DFT results

| compound | symmetry | system | experiment | theory | result |
|---|---|---|---|---|---|
| trigonal CsAu3S2 | P-3m1 | - | - | HSE06 | calculated E_g (direct) 2.70 eV |
| tetragonal BiCdO2Cl | I4mm | - | - | HSE06+D3 | calculated E_g (direct) 3.00 eV; calculated band gap including spin-orbit coupling 2.47 eV; crystal density 7.50 g cm⁻³; formation energy ΔE_cp relative to the most competing phases 75 meV per atom |
| rhombohedral perovskite LaGaO3 | - | - | LaGaO3 (orthorhombic perovskite, Pnma): band gap 4.4 eV | HSE06 | calculated E_g (direct) 5.60 eV |
| triclinic Ga4Se5S | P1 | - | - | HSE06 | calculated E_g (direct) 2.18 eV |
| monoclinic K2GeSi | C2/c | - | - | HSE06 | calculated E_g (direct) 1.70 eV |
| SrMgSiS4 | I-4 | - | - | r2SCAN+rVV10 | calculated E_g (direct) 3.22 eV |
| Ba4In2Ti2O11 | Fmm2 | - | - | HSE06 | calculated E_g (direct) 3.61 eV; crystal density 6.07 g cm⁻³ |
| β-HfNBr | - | - | - | HSE06 | calculated E_g (direct) 3.48 eV |
| CsClO4 | I41/amd | - | CsClO4 (H0_2, Pnma): density 3.327 g/cm³ | HSE06 | calculated E_g (direct) 7.61 eV; crystal density 3.30 g cm⁻³; formation energy ΔE_cp relative to the most competing phases 58 meV per atom |
| Cr2Se3 | R-3c | - | - | HSE06 | calculated E_g (direct) 0.73 eV |
| orthorhombic V4WO13 | Pmm2 | no spin | - | r²SCAN | calculated E_g (direct) 2.01 eV |
| hexagonal SrBeSi2N4 | P-62c | - | - | HSE06 | calculated E_g (direct) 4.21 eV |
| tetragonal CaPbTe2 | P4/mmm | - | - | HSE06 | calculated E_g (direct) 1.39 eV |
| hexagonal AgTaS2 | P6_3/mmc | - | - | HSE06 | calculated E_g (direct) 0.73 eV; crystal density 8.37 g cm⁻³; formation energy ΔE_cp relative to the most competing phases 99 meV per atom |
| cubic Hg3Te2Br2 | I2_13 | - | band gap 2.5 eV | HSE06 | calculated E_g (direct) 2.71 eV |
| tetragonal K2HgSnTe4 | I-42m | - | - | HSE06 | calculated E_g (direct) 1.47 eV |